DFT results

r2SCAN run on W3Si2 in P4/mbm, on the lattice of Nb3Si2 finished: mean nearest-neighbor separation = 2.605 Å, average distance from the W site to its first coordination shell = 2.636 Å
PBEsol run on LaZrNO2 in I212121 finished: calculated Eg^dir = 2.406 eV; vs experiment: LaZrNO2 (Pnma): band gap = 2.8 eV
r²SCAN+D3(BJ) run on Y2S2Se in R-3m, on the lattice of Bi2S2Se finished: calculated Eg = 2.83 eV
PBEsol run on CsGeO6I in P312 finished: me* = 0.60 m_0